DFT results

According to DFT-r2SCAN, kesterite copper zinc tin selenide (-1.5% biaxial strain in the (001) plane) has a volume of 22.8 Å³ per atom. When unstrained Cu2ZnSnSe4 (I-42m) is measured, the volume is 22.93 Å³/atom (diffraction).

At the DFT-PBE level, NiCu2 (space group No. 225) shows a bulk modulus of 116 GPa.

At the DFT-PBE level, zirconium titanate (ZrTiO4) (space group No. 65) (+1.5% shear strain between [100] and [010]) shows an energy relative to the unstrained cell of 0.331 meV/atom and a shear stress of 0.592 GPa.

At the PBEsol+D3(BJ)+SOC level, Al2AsSb (space group No. 115) (remark: without LO-TO splitting) shows a highest zone-center phonon frequency of 365 cm⁻¹.

At the PET-MAD-S 1.6 (machine-learned potential) level, HfWCSi (space group No. 160) shows a formation energy of -0.38 eV per atom.

At the MACE-MPA-0 (machine-learned potential) level, Li2NbBiO6 (space group R3) (+2% uniaxial strain along [0001]) shows an energy relative to the unstrained cell of 1.765 meV/atom and a uniaxial stress, positive in tension of 2.250 GPa.

At the AM05 level, LaLuAl2O6 (space group No. 121) shows a theoretical smallest direct gap of 3.819 eV.

According to WC+SOC, Ru2CuAl6 (space group No. 12) has a density of states within about 0.2 eV of the Fermi level of 0.211 states/eV per atom.

According to DFT-PBEsol, SnSi7C8 (space group Cm) (+1% biaxial strain in the (001) plane, other dimensions held) has a theoretical band gap of 0.92 eV.

At the HSE06@PBE level, InGaSe2 (space group No. 186) shows a theoretical smallest direct gap of 1.059 eV.

At the revPBE+D3(BJ) level, In6Te7 (space group No. 11) (at 6 GPa) shows a volume of 26.6 Å³ per atom.

At the DFT-PBEsol level, CaCH2O3Cl (space group No. 12) (+1% biaxial strain in the (001) plane) shows a volume of 11.7 Å³ per atom. In the lab, unstrained CaCH2O3Cl (C2/m) shows a volume of 11.88 Å³/atom (diffraction).

At the DFT-r2SCAN level, AgCuSn8 (space group No. 21) shows a density of states within about 0.2 eV of the Fermi level of 0.399 states/eV per atom.

At the DFT-PBE level, Pb2PtMoF12 (space group No. 12) shows a largest spin moment on one atom of 1.670 μB.

According to PET-OMAD-S (machine-learned potential), Ga3N2P (space group No. 156) (-1.2% biaxial strain in the (0001) plane) has a volume of 13.7 Å³ per atom.

According to DFT-PBEsol, Ni4GeSi (space group Pmn21) (-1% uniaxial strain along [010]) has a longest distance from Ge to its first shell of neighbours of 2.640 Å and a mean transverse strain of 0.311 %.